DFT results

Within r2SCAN meta-GGA, YTiSe [P4/nmm] is found to have a volume of 22.7 Å³/atom.

Within r2SCAN-L, VNbSiGe [Pmm2] is found to have a volume of 15.3 Å³/atom.

Within HSE06 hybrid DFT, CsKSn₂O₃ [C2] is found to have a volume of 24.4 Å³/atom.

SrPtAuIn [R3m] was studied in r2SCAN-L, where its volume equals 24.9 Å³/atom.

Ag₂In₂Zr₂Te₅Se [Pm] was studied in PET-MAD-S 1.6 (machine-learned potential), where its volume equals 29.1 Å³/atom.

Within rigid-ion Morse (force field), B1 magnesia (uniaxially strained by +0.5% along [111]) is found to have a volume of 9.6 Å³/atom. Experiment gives unstrained MgO (Fm-3m) a volume of 9.28 Å³/atom (77 K, diffraction).

Within HSE06 hybrid DFT, Zr4Ta4CuAu3 [I4mm] is found to have a volume of 18.8 Å³/atom.

Within r2SCAN+SOC, Nb4Ni4SiGe3 [I4mm] (+1.5% uniaxial strain along [110]) is found to have a volume of 14.1 Å³/atom.